Q: What does r²SCAN give for zirconium monotelluride (P4/nmm, no. 129)?
A: The V/N is 26.4 Å3/atom.
Experimentally, ZrTe (P-6m2) has a volume of 23.63 Å³/atom (diffraction).